Q: What does DFT-r2SCAN give for trigonal NbZrTaN$_3$ (P3m1)?
A: The enthalpy of formation is -1.36 eV atom⁻¹.

Q: What does HSE06@PBE give for a sheet of Bi2Se2Te (two layers, turned 180°, Se over Te)?
A: The calculated direct band gap is 1.237 eV.

Task: estimate the DFT-PBE result for ε-TiH2 (I4/mmm).
Answer: calculated E$_{gap}$ 0.00 eV
Experiment gives TiH2 (phase not stated) a band gap of 0 eV (a metal, no gap).

Q: What does DFT-r2SCAN give for trigonal Nb$_2$TiHfC$_2$N$_2$ (P3m1) (superlattice period 1 + 1)?
A: The enthalpy of formation is -1.21 eV atom⁻¹.

Q: What does DFT-PBEsol give for NiCoSi (Pnma)?
A: The N(E) within ~0.4 eV of E$_F$ is 0.705 states/eV per atom.

Q: What does PET-OMAD-S+D3(BJ) (machine-learned potential) give for hexagonal MoWSe$_2$S$_2$ (P$\bar{6}$m2) (superlattice period 2 + 2)?
A: The elastic stiffness constant C$_{44}$ is 29.00 GPa, the frequency of the highest optical mode at Γ in the computed cell is 452.1 cm-1 and the ν$_{VRH}$ is 0.230.

Q: What does PBE+D3(BJ) give for a nanosheet of ZrSeTe (2L, parallel, top-layer Se over bottom-layer Zr)?
A: The cell length a is 3.817 Å, the mean nearest-neighbour distance is 2.753 Å, the thickness d from the bottommost to the topmost atom is 9.980 Å and the centre-to-centre interlayer spacing is 6.560 Å.

Task: estimate the DFT (LDA) result for orthorhombic ZrSSe (I2$_1$2$_1$2$_1$).
Answer: direction-averaged hole mass m$_h$ (harmonic mean) 1.275 m_e

Q: What does SevenNet-l3i5 (machine-learned potential) give for monoclinic TiSiN$_2$O (Cc)?
A: The atomic volume is 14.4 Å3/atom.

Q: What does DFT (LDA) give for hexagonal MoTiSiGe (P$\bar{6}$m2) (superlattice period 2 + 2)?
A: The N(E) within ~0.4 eV of E$_F$ is 0.640 states/eV per atom.

Q: What does GFN1-xTB (tight binding) give for hexagonal WNbSe$_2$S$_2$ (P$\bar{6}$m2) (superlattice period 4 + 4)?
A: The calculated E$_{gap}$ is 0.00 eV.

Q: What does PET-MAD-S 1.6 (machine-learned potential) give for tetragonal CdBaAsF (P4/nmm)?
A: The enthalpy of formation is -2.11 eV atom⁻¹.

Q: What does DFT-PBEsol give for trigonal ordered Cd$_{0.5}$Zn$_{0.5}$S (P3m1)?
A: The cell length a is 3.932 Å, the cell length c is 6.518 Å, the ρ$_{calc}$ is 4.602 g/cc, the mean nearest-neighbour distance is 2.371 Å and the average distance from Cd to its 4 nearest neighbors is 2.486 Å.

Task: estimate the DFT-r2SCAN result for tausonite (TiSrO$_3$).
Answer: atomic volume 11.9 Å3/atom
As measured, TiSrO3 (Pm-3m) has a volume of 11.91 Å³/atom (diffraction).

Task: estimate the PET-OMAD-S (machine-learned potential) result for orthorhombic Nb$_3$TaAs$_2$P$_2$ (Pmm2).
Answer: enthalpy of formation -0.88 eV atom⁻¹

Q: What does PW91 give for MnWSi2 (Amm2)?
A: The N(E) within ~0.4 eV of E$_F$ is 0.694 states/eV per atom.

Task: estimate the DFT-PBE result for orthorhombic ZnMgCd$_2$Te$_4$ (P222$_1$) (superlattice period 2 + 2).
Answer: direction-averaged hole mass m$_h$ (harmonic mean) 0.227 m_e

Q: What does PBE+rVV10L+U give for rhombohedral SbAsFeGaO$_6$ (R3) (superlattice period 1 + 1) (remark: not the ground state)?
A: The magnetization M is 0.50 μB per atom.

Task: estimate the DFT-PBEsol result for HfCoNi (P-4m2) (2 + 2 superlattice) (remark: doubtful: it includes the strain energy of another functional's geometry).
Answer: enthalpy of formation -0.44 eV atom⁻¹

Q: What does rSCAN give for a nanosheet of ZrS$_2$ (bilayer, parallel stacking, S over S)?
A: The electron affinity (EA) is 5.46 eV.

Task: estimate the PBE+D3(BJ) result for a nanosheet of TaS$_2$ (bilayer, parallel stacking, S over S).
Answer: N(E) within ~0.2 eV of E$_F$ 0.747 states/eV per atom and binding energy per unit area between the two layers 0.366 J/m2

Q: What does RPBE give for Ba2AgAuBi2 (P-3m1) (2 + 2 superlattice)?
A: The modulus of rigidity (Hill average) is 20.44 GPa, the Young's modulus (Voigt–Reuss–Hill average) is 51.16 GPa, the ν$_{VRH}$ is 0.251, the longitudinal acoustic velocity (polycrystalline average) is 2.808 km s⁻¹, the isotropic aggregate V$_S$ is 1.618 km s⁻¹ and the Debye temperature from elastic constants is 163.0 K.

Q: What does optB88-vdW give for trigonal BiSnCuPd (P3m1)?
A: The N(E) within ~0.4 eV of E$_F$ is 0.437 states/eV per atom.

Task: estimate the rev-vdW-DF2 result for a sheet of GeSb2Se4 (two layers, parallel, Se over Se).
Answer: cell length a 3.991 Å, mean nearest-neighbour distance 2.786 Å, thickness d from the bottommost to the topmost atom 24.63 Å and centre-to-centre interlayer spacing 14.11 Å

Task: estimate the SevenNet-l3i5 (machine-learned potential) result for HgZnSSe (R3m).
Answer: enthalpy of formation -0.44 eV atom⁻¹

Task: estimate the DFT-PBE result for a nanosheet of MoSSe (parallel-stacked bilayer with Se in the hollow position) (remark: doubtful).
Answer: IP 5.78 eV

Task: estimate the r2SCAN+rVV10 result for a nanosheet of CdCl$_2$ (two monolayers stacked with a 180° twist, chlorine above deeper-lying chlorine).
Answer: electron affinity (EA) 3.99 eV

Q: What does vdW-DF-C09 give for Pt6SbAs (P4/nmm) (2 + 2 superlattice)?
A: The calculated E$_{gap}$ is 0.00 eV.

Q: What does DFT-PBE give for monoclinic ordered ZrS$_{1.5}$Te$_{0.5}$ (C2)?
A: The direction-averaged hole mass m$_h$ (harmonic mean) is 1.204 m_e.

Q: What does rev-vdW-DF2 give for a nanosheet of GeC (bilayer, parallel stacking, C over C)?
A: The binding energy per unit area between the two layers is 0.185 J/m2.

Task: estimate the DFT-PBE result for orthorhombic SnCu$_2$Ag (Pmm2).
Answer: atomic volume 16.7 Å3/atom

Q: What does MACE-MPA-0 (machine-learned potential) give for rhombohedral Al$_2$NP (R3m)?
A: The compression modulus is 113 GPa.